DFT results

Formula	Symmetry	Case	measured	Functional	Remark	Result
LaCu<sub>10</sub>In	Pmmm	-	-	optB88-vdW	-	density of states within about 0.4 eV of the Fermi level 0.409 states/eV per atom
ordered Hf<sub>0.6</sub>Ti<sub>0.4</sub>Se<sub>1.8</sub>Te<sub>0.2</sub>	P3m1	neutral hafnium-site vacancy (V<sub>Hf</sub>) (site 1 of 3), 45-atom supercell, elemental reference states	-	mBEEF	doubtful: it includes the strain energy of another functional's geometry	defect formation energy 7.65 eV
(100) CaCoSi surface	P4/nmm	film 9.7 angstroms in thickness	-	LDA	-	density of states within about 0.2 eV of the Fermi level 0.847 states/eV per atom
(001) Mg<sub>4</sub>CuGa surface	C2/c	film 9.5 angstroms in thickness	-	LDA	-	density of states within about 0.2 eV of the Fermi level 0.415 states/eV per atom
AgCuF6	R-3	(11-20) surface, 5.2 Å film	-	r2SCAN	-	electron affinity 8.72 eV
Ba3Zn2Ge4	C2/m	-	-	r2SCAN	-	volume 27.5 Å³/atom
MgNi<sub>4</sub>O<sub>8</sub>	R-3m	phosphorus substitutional on oxygen (P<sub>O</sub>) (3-fold site), site fraction 1/16	-	PBEsol+DMFT	not the ground state	largest lasting moment of a d shell in the paramagnet 1.828 μB; largest instantaneous moment of a d shell 1.879 μB
(11-20) AuAg<sub>3</sub>In surface	R3m	film 10.4 angstroms in thickness	-	r2SCAN	-	surface energy 0.75 J/m2
U<sub>2</sub>N<sub>2</sub>S	P-3m1	neutral uranium-site vacancy (V<sub>U</sub>), 30-atom supercell	-	PBEsol	-	density of states within about 0.4 eV of the Fermi level 1.628 states/eV per atom; spin polarisation near the Fermi level 46.14 %; net spin moment of the cell 12.86 μB; largest spin moment on one atom 1.206 μB
Ba<sub>2</sub>Ag<sub>3</sub>GaSn<sub>4</sub>	P-4m2	indium substitutional on silver (In<sub>Ag</sub>) (4-fold site), site fraction 1/12	-	r2SCAN+SOC	-	density of states within about 0.4 eV of the Fermi level 0.358 states/eV per atom
Ta<sub>4</sub>GaTeSe<sub>3</sub>S<sub>4</sub>	R3m	-	-	PET-MAD-S 1.6 (machine-learned potential)	-	energy of formation -0.99 eV/atom
Zn3As2O6	P21/c	-	a = 8.244, b = 5.178, c = 15.822 Å (120 K, X-ray diffraction, on the paper's own axes); Zn3As2O6 (reinerite, Pbam): density = 4.27 g/cm³ (specific gravity)	PBEsol	-	lattice constant a 8.284 Å; lattice constant b 5.191 Å; lattice constant c 15.94 Å; density 4.316 g/cm³; mean distance to the nearest neighbour 1.831 Å; β of the conventional cell 97.28 °
TiIr6Rh	Fm-3m	Fe substituting for Rh, 1 in 4	-	PBEsol	doubtful	substitution energy -0.08 eV
La<sub>2</sub>Cu<sub>3</sub>Ga<sub>4</sub>Al	P-4m2	neutral copper-site vacancy (V<sub>Cu</sub>) (4-fold site), 30-atom supercell	-	HSE06	-	density of states within about 0.4 eV of the Fermi level 0.386 states/eV per atom
InPO<sub>4</sub>	I4<sub>1</sub>/amd	lead substitutional on indium (Pb<sub>In</sub>), site fraction 1/8	-	Hartree-Fock	-	net spin moment of the cell 1 μB; largest spin moment on one atom 0.437 μB
TaMn<sub>4</sub>Rh	F-43m	titanium substitutional on manganese (Ti<sub>Mn</sub>), site fraction 1/16	-	PBEsol	-	substitution energy 0.19 eV